DFT results

Within GGA-PBE, hexagonal niobium diboride (at p = 5 GPa) is found to have an atomic volume of 9.1 Å^3/atom.
β-Si3N4 in P63/m was studied in GGA-PBEsol, where its atomic volume equals 10.5 Å^3/atom. In the lab, Si3N4 (P63/m) shows a volume of 10.42 Å³/atom (diffraction).
Within GGA-PBE, Tl5Cl4I in P4/mmm is found to have an atomic volume of 35.5 Å^3/atom.
Within rigid-ion Morse (force field), ordered Ba₀.₅Ca₀.₅TiO₃ in Imm2 (-1% biaxial strain parallel to (100)) is found to have an atomic volume of 12.0 Å^3/atom.